Calculated properties

At the MACE-MPA-0 (machine-learned potential) level, Mg2LaZn2Sn2 [R-3m] shows an energy of formation of -0.31 eV per atom.
At the r²SCAN level, the neutral point defect V(Te) (next to 4 Cd) in Cd5 Hg1 Se4 Te2 [P3m1, No. 156] (36-site supercell) shows a mean outward shift of the defect site's first shell of neighbours of -0.397 Å and a largest shift of a host atom of 0.709 Å.
According to r²SCAN, a 2D form of Ge1 S1 has a lattice constant a of 3.457 Å and a height between the outermost atoms of 1.339 Å.
According to WC, the (100) facet of Zr2WGe2 (zirconium tungsten germanide) [P4/mbm, No. 127] (13.6 Å thin film) (remark: doubtful: it includes the strain energy of another functional's geometry) has a surface energy of 2.45 J/m².
At the PBEsol level, CdGa2SnO6 [C2/c] (remark: without LO-TO splitting) shows a top optical phonon of 746 cm⁻¹.
According to r²SCAN, the (110) facet of ScRhPtZn intermetallic [F-43m, No. 216] (6.6 Å thin film) has a surface energy of 1.59 J/m².
According to HISS, InAl4P4As [R3m] has a calculated widest gap near the Fermi level of 2.186 eV and a calculated gap between filled and empty levels of 2.186 eV.
At the optB88-vdW level, a neutral Zr vacancy in ZrNbTe4 [P-3m1] (24-atom cell, from the pure elements) (remark: doubtful: it includes the strain energy of another functional's geometry) shows a defect formation energy of 4.07 eV.
According to PBEsol, the point defect Bi(Se) in AgInSe2 (silver indium selenide) [R-3m, No. 166] (7.14% Bi doping) has a density of states within about 0.4 eV of the Fermi level of 0.357 states/eV per atom.
According to HSE06, a film with its surfaces parallel to the (100) planes of BaZrN2 (barium zirconium nitride) (around 10 angstroms thick, outermost barium swapped out for lead) has an ionization potential of 4.54 eV.
At the MACE-MPA-0 (machine-learned potential) level, MnP-type RhGe shows an energy of formation of -0.57 eV per atom. Experimentally, it has a formation enthalpy of -113.8 kJ/mol (direct synthesis calorimetry).
According to PBEsol, the neutral point defect V(K) in KBaSb (potassium barium antimonide) [P31m, No. 157] (27-site supercell) (remark: doubtful) has a net spin moment of the cell of 0.492 μB and a largest spin moment on one atom of 0.120 μB.
According to rSCAN, the point defect Co(Mg) in chalcopyrite MgGeAs2 (site fraction 1/8) has a net spin moment of the cell of 3 μB and a largest spin moment on one atom of 2.315 μB.
According to PBEsol+DMFT, Cs2VBr6 (cesium vanadium bromide) [Fm-3m, No. 225] has a largest lasting moment of a d shell in the paramagnet of 1.124 μB and a largest instantaneous moment of a d shell of 1.744 μB.
According to WC, Cd2Ge2P3As [C2] (remark: doubtful: it includes the strain energy of another functional's geometry) has an energy of formation of -0.08 eV per atom.
At the HSE06 level, the point defect Pb(B) in h-BN (site fraction 1/24) shows a calculated widest gap near the Fermi level of 3.817 eV, a calculated gap between filled and empty levels of 0.000 eV, a net spin moment of the cell of 1 μB and a largest spin moment on one atom of 0.210 μB. In the lab, undoped BN (hexagonal, P63/mmc) shows a band gap of 6.4 eV (approximate).